Calculated properties

| compound | space group | method | result | lab value |
|---|---|---|---|---|
| CsNb9Se18 | C2/m | r2SCAN | formation energy from the elements -1.00 eV per atom | - |
| Na3SbS3 | R3m | r2SCAN+rVV10 | formation energy from the elements -0.96 eV per atom | - |
| Cs$_2$SnTe$_4$Zr | Ama2, #40 | r2SCAN+rVV10 | mean atomic volume 40.5 Å3/atom | - |
| CoO$_4$SmSr | I4mm, #107 | r2SCAN | formation energy from the elements -2.71 eV per atom | - |
| BaH$_2$Rh | P4/mmm, #123 | r2SCAN+rVV10 | spin polarization P of the electric current (P < 0 for minority spin) 0.0 %; root-mean-square band velocity at E$_F$ 8.03 10⁵ m/s; smallest principal plasma frequency 2.37 eV; ρλ 15.7 10⁻¹⁶ Ω m²; resistivity × electron MFP, best axis 11.3 10⁻¹⁶ Ω m²; ρλ figure of merit along the least favorable axis 67.8 10⁻¹⁶ Ω m² | - |
| cubic CdSe | F$\bar{4}$3m, #216 | r2SCAN+rVV10 | Debye-averaged speed of sound 1.79 km s⁻¹; maximum speed of sound in any direction 3.85 km s⁻¹; minimum sound velocity over all directions 1.19 km s⁻¹; characteristic acoustic impedance of the polycrystalline material 20.3 MRayl; minimum lattice thermal conductivity at 300 K (Cahill model) 0.39 W/m-K | CdSe (P63mc): mean speed of sound 1.831 km/s (polycrystal, 295 K, ultrasonic pulse-echo) |
| Ca$_4$Cl$_5$Sb | C2/m, #12 | r2SCAN+rVV10 | computed Kane energy at the minimum direct band gap 1.25 eV | - |
| BCoLaN | P4/nmm, #129 | r2SCAN+rVV10 | ρ 7.30 g/cc; cohesive energy E$_c$ 6.09 eV per atom; electronic DOS g(E$_F$) 0.192 per eV per atom | - |
| LuInS2 | R-3m | optB86b-vdW | formation energy from the elements -1.46 eV per atom | - |
| LiCaF3 | R3c | r2SCAN | computed minimum direct band gap 8.24 eV | - |
| RbNaSiO3 | Pc | r2SCAN | ρ 3.38 g/cc; decomposition energy (negative if stable) 27 meV atom⁻¹; cohesive energy E$_c$ 5.00 eV per atom | - |
| BeGeO$_4$Pb | R3, #146 | r2SCAN | mean atomic volume 13.8 Å3/atom | - |
| Cd$_2$MgSr | Fm$\bar{3}$m, #225 | r2SCAN, from the optical spectrum | Drude plasma frequency 5.52 eV | - |
| BiCl$_6$SrTl | Imm2, #44 | r2SCAN+rVV10 | formation energy from the elements -1.75 eV per atom | - |
| Rb2Te2 | P-62m | HSE06 | computed minimum direct band gap 1.73 eV | - |
| Ba$_2$Br$_4$ClCs | I4/mcm, #140 | r2SCAN+rVV10 | ε$_s$ 7.3 | - |